hexagonal CdS, (10-10)-oriented surface, film 14.3 angstroms in thickness; HSE06@PBE; VBM depth below vacuum 6.6 eV [measured: CdS (P63mc): ionisation energy 7.26 eV (photoemission)]
Ge3Si3N8 (space group Pm), neutral Si vacancy (site 3 of 3), 28-atom cell, from the pure elements; SevenNet-0+D3(BJ) (machine-learned potential); defect formation energy 11.2 eV
zinc-blende GaP (space group F-43m); PET-OMat-S (machine-learned potential); incompressibility 75 GPa [measured: bulk modulus 90 GPa (zincblende, 300 K)]
In3PAsSb (space group Cm), (010)-oriented surface, film 6.5 angstroms in thickness; WC; VBM depth below vacuum 4.8 eV
Cr3TaCN3 (space group P3m1), (11-20) surface, 4.1 Å film; DFT-PBE (remark: doubtful); vacuum work function 3.9 eV
CdHg3STe3 (space group Pmm2); DFT-PBE; lattice parameter along the a axis 4.591 Å; unit cell dimension b 9.202 Å; unit-cell edge length c 6.454 Å; mass density 6.877 g/cm3; mean NN distance 2.741 Å; mean interatomic distance between mercury and its 4 nearest neighbouring atoms 2.800 Å
MnNiAl2 (space group P4/mmm); DFT (LDA); density of electronic states g(E) within roughly 0.2 eV on either side of the Fermi level 0.471 states/eV per atom; mean magnitude of the group velocity on the Fermi surface 4.253 10⁵ m/s; spin polarization around the Fermi energy -34.46 %; largest on-site spin moment 1.848 μB
rhombohedral Al4C3, point defect Mg_{Al} (site 1 of 2), 1/16 substitution; DFT-PBE (remark: doubtful: it includes the strain energy of another functional's geometry); ΔE_sub 2.8 eV
RbSO2F (space group P21/m), (001)-oriented surface, film 6.8 angstroms in thickness; PBE0@PBE; theoretical bandgap energy 6.9 eV
Al2In2PAs2Sb (space group Cmmm); DFT (LDA) (remark: doubtful: it includes the strain energy of another functional's geometry); formation energy per atom -0.1 eV per atom
LaBiO2I2 (space group P4mm); HSE06@PBE; theoretical bandgap energy 2.4 eV
BiSbSeTe2 (space group R3m), 2D slab, 1L; PBE+D3(BJ); energy of cleavage 0.5 J m-2
Cu2InGaO4 (space group P-3m1), (10-10) surface, 8.2 Å film; rSCAN; EA 4.5 eV
beta-Ga2O3 (space group C2/m); PBE0@PBE; theoretical bandgap energy 4.7 eV [measured: band gap 4.8 eV (approximate)]
cubic SnTe, (110)-oriented surface, film 9.1 angstroms in thickness; DFT-PBE; VBM depth below vacuum 4.5 eV
Sr2AuC (space group Cmcm), (001) surface, 7.5 Å film; DFT-PBE; theoretical bandgap energy 0.0 eV
TaNbO5 (space group P21/m), (010) surface, 3.8 Å film; DFT-PBEsol; surface energy per unit area 0.6 J m-2
NbSiC2 (space group Pm), point defect Ta_{Nb} (site 1 of 5), 20% Ta-doped; DFT-PBEsol; density of electronic states g(E) within roughly 0.4 eV on either side of the Fermi level 0.315 states/eV per atom
RuNiSi2 (space group P21), (001)-oriented surface, film 4.6 angstroms in thickness; DFT-PBEsol; mean NN distance 2.357 Å; film thickness measured between the outermost atomic centers 2.959 Å; closest atom–atom distance 2.319 Å
SnCdSeTe (space group R3m); r2SCAN+SOC (remark: doubtful); density of electronic states g(E) within roughly 0.2 eV on either side of the Fermi level 0.089 states/eV per atom
Sn4GeSi7 (space group Pm), neutral H interstitial, 24-atom cell, from the pure elements; PET-OMat-S (machine-learned potential); defect formation energy 1.1 eV
Al4P3N (space group P-43m); DFT-PBEsol; VRH shear modulus G 54.64 GPa; Hill-averaged Young's modulus 139.5 GPa; highest Γ-point phonon frequency of the simulation cell 518.0 cm-1; energy relative to the composition-weighted average of AlN and AlP in their F-43m forms 169.6 meV per atom; νH 0.277; calculated Vickers hardness (empirical relation) 8.251 GPa
MgCdSSe (space group P3m1), (11-20)-oriented surface, film 10.4 angstroms in thickness; RPBE+D3 (remark: doubtful: it includes the strain energy of another functional's geometry); surface energy per unit area 0.5 J m-2
CrF2 (space group P21/c); DFT-PBEsol; lattice parameter along the a axis 3.560 Å; unit cell dimension b 4.641 Å; unit-cell edge length c 5.466 Å; mass density 3.853 g/cm3; mean NN distance 1.963 Å; conventional-cell β 120.8 degrees [measured: a = 3.513, b = 4.713, c = 5.565 Å (293 K, powder XRD, on the paper's own axes), density 3.79 g/cm³ (298 K)]